DFT results

formula  space group  theory  result  experiment
K₂Na₂CdSbAs  #160  HSE06  calculated direct band gap 1.24 eV; calculated band gap in the presence of spin-orbit coupling 0.89 eV  -
Ca₄ZrSi₄O₁₄·5H₂O  #1  HSE06  calculated direct band gap 5.91 eV  -
Cs2TaNBr4  P4mm  HSEsol  calculated direct band gap 2.41 eV; density 4.68 g/cc; energy above the convex hull of competing phases 156 meV atom⁻¹  -
BeMn₃O₄  #31  r2SCAN+U  calculated direct band gap 1.76 eV  -
Zn₃BN₃  #148  r²SCAN  calculated direct band gap 1.66 eV  -
MoS4  P1  HSE06  calculated direct band gap 2.17 eV; calculated band gap in the presence of spin-orbit coupling 2.05 eV  MoS4 (amorphous): optical gap 1.55 eV (film, S/Mo ratio approximately 4, pulsed laser deposited, Tauc plot)
ordered ThHf₀.₅Zr₁.₅Se₃S₃  #1  rev-vdW-DF2  calculated direct band gap 1.27 eV; calculated band gap in the presence of spin-orbit coupling 1.16 eV  -
Ag₂CuF₆  #14  PBE0  calculated direct band gap 3.52 eV; density 5.26 g/cc; energy above the convex hull of competing phases 27 meV atom⁻¹  -
BaSi₂  #11  LAK  calculated direct band gap 1.67 eV; calculated band gap in the presence of spin-orbit coupling 1.65 eV  BaSi2 (Pnma): smallest direct gap 1.39 eV (film, 500 nm, 295 K, direct absorption edge from photocurrent spectrum); BaSi2 (orthorhombic BaSi2 type, Pnma): band gap 1.3 eV (300 K, indirect)
Li₇P₃S₁₁  #2  r2SCANh  calculated direct band gap 3.70 eV; density 1.93 g/cc; energy above the convex hull of competing phases 26 meV atom⁻¹  -
K₈Sr₂Re₃O₁₂(AsO₄)₃  #143  HSE06  calculated direct band gap 3.33 eV; density 3.53 g/cc; energy above the convex hull of competing phases 66 meV atom⁻¹  -
CsClO₄  #82  HSE06  calculated direct band gap 7.74 eV  -
Co2Sb2O5  P21/c  r2SCAN+U+rVV10  calculated direct band gap 2.06 eV  -
Bi₂SiS₅  #14  r2SCAN+rVV10  calculated direct band gap 2.40 eV  -
Ba₃V₂O₇  #14  r²SCAN  calculated direct band gap 0.49 eV; calculated band gap in the presence of spin-orbit coupling 0.49 eV  -
Ti₃O₅  #15  HSE06  calculated direct band gap 1.93 eV; density 3.61 g/cc; energy above the convex hull of competing phases 89 meV atom⁻¹  density 4.35 g/cm³ (γ, monoclinic, X-ray density); Ti3O5 (C2/m): band gap 0.14 eV
Cs₈Ga₇TcO₁₆(OH)₄  #1  HSE06  calculated direct band gap 2.99 eV; calculated band gap in the presence of spin-orbit coupling 2.93 eV  -
Pb₉Ti₅O₂₈  #2  r2SCAN+U+rVV10  calculated direct band gap 1.51 eV  -
Bi₂ZrO₅  #14  r2SCAN+rVV10  calculated direct band gap 3.40 eV  -
Cr4Se3S3  Cmc21  HSE06  calculated direct band gap 0.89 eV  -
Cu₃PdO₃  #91  r2SCAN+U+rVV10  calculated direct band gap 0.67 eV  -
SrPbTc₂O₆  #155  HSE06  calculated direct band gap 2.77 eV  -
In2SiS5  Pc  r2SCAN+rVV10  calculated direct band gap 1.78 eV  -
Cs₉Os₄O₂₁  #1  HSE06  calculated direct band gap 2.62 eV  -
Ca3ZrO5  C2/m  r²SCAN  calculated direct band gap 4.51 eV  -
HfTiSiO6  P21212  HSE06  calculated direct band gap 4.02 eV; calculated band gap in the presence of spin-orbit coupling 3.93 eV  -
ZrO(C₂O₄)  #15  r2SCAN+rVV10  calculated direct band gap 3.32 eV  -
MgSiO3  P-1  HSE06  calculated direct band gap 6.73 eV  MgSiO3 (enstatite, Pbca): band gap 8.8 eV (300 K, normal-incidence specular reflectance)
SbSe₂  #12  r2SCAN+rVV10  calculated direct band gap 0.71 eV  -
Na₄CaCd₃Zr₂O₁₀  #12  HSE06  calculated direct band gap 3.85 eV; density 5.29 g/cc; energy above the convex hull of competing phases 35 meV atom⁻¹  -
Na12Mg2W3O17  P-1  HSE06  calculated direct band gap 4.31 eV; calculated band gap in the presence of spin-orbit coupling 4.26 eV  -
YThPaAs4  I212121  HSE06  calculated direct band gap 0.31 eV; calculated band gap in the presence of spin-orbit coupling 0.06 eV  -